Computed values

r²SCAN run on magnesium lithium vanadium oxide MgLiVO4 (Cmcm, #63) finished: ρ = 3.241 g/cm3, mean nearest-neighbour distance = 1.790 Å, unit-cell parameter a = 5.625 Å, cell parameter along the b axis = 8.569 Å, unit cell dimension c = 6.215 Å, mean interatomic distance between lithium and its 4 nearest neighbouring atoms = 2.003 Å [experimental value: a = 5.628, b = 8.612, c = 6.238 Å (293 K, diffraction, on the paper's own axes)]
PBEsol run on MgGe2HgTe4 (P2/m, #10) finished: volume per atom = 26.2 Å3/atom
LDA run on TaRhNi intermetallic (P6_3/mmc, #194) (remark: doubtful) finished: electronic DOS in a window of about ±0.2 eV centered on the Fermi energy = 0.417 states/eV per atom
r²SCAN run on YAlSn intermetallic (P-6m2, #187) finished: theoretical band-gap energy = 0.00 eV
MACE-MPA-0 (machine-learned potential) run on W2SO5 (P4mm, #99), +0.5% biaxial strain parallel to (110) (remark: doubtful: it relaxed to a cell whose proportions differ from the given one's by over 8%) finished: volume per atom = 22.9 Å3/atom
rVV10 run on ZrNbSe4 (P2/m) finished: mean bond length between the Nb site and its 6 nearest neighbours = 2.656 Å
PBEsol run on MoSi2-type Ti2Pd (I4/mmm), +1.5% biaxial strain in the (110) plane finished: volume per atom = 15.8 Å3/atom [experimental value: unstrained Ti2Pd (I4/mmm): volume 16.00 Å³/atom (diffraction)]
PBEsol run on Gd2Co2Si5Ge (Amm2, #38) finished: volume per atom = 15.6 Å3/atom
HSEsol run on barium manganese antimonide BaMnSb (P4/nmm, #129) (remark: not the ground state) finished: electronic DOS in a window of about ±0.2 eV centered on the Fermi energy = 0.373 states/eV per atom, spin polarisation near the Fermi level = -85.38 %, largest single-site spin moment (m_max) = 4.375 μ_B
PET-OMAD-S (machine-learned potential) run on RuCuAl6 intermetallic (Cmmm, #65) finished: lowest zone-center optical phonon frequency (negative if imaginary) = 86.02 cm⁻¹
r²SCAN run on BeAg2TiSe4 (I-4) (remark: without LO-TO splitting) finished: highest Γ-point phonon frequency = 438 cm⁻¹
WC run on HfCuGe (P63mc), on the lattice of HfCuSn finished: electronic DOS in a window of about ±0.2 eV centered on the Fermi energy = 0.381 states/eV per atom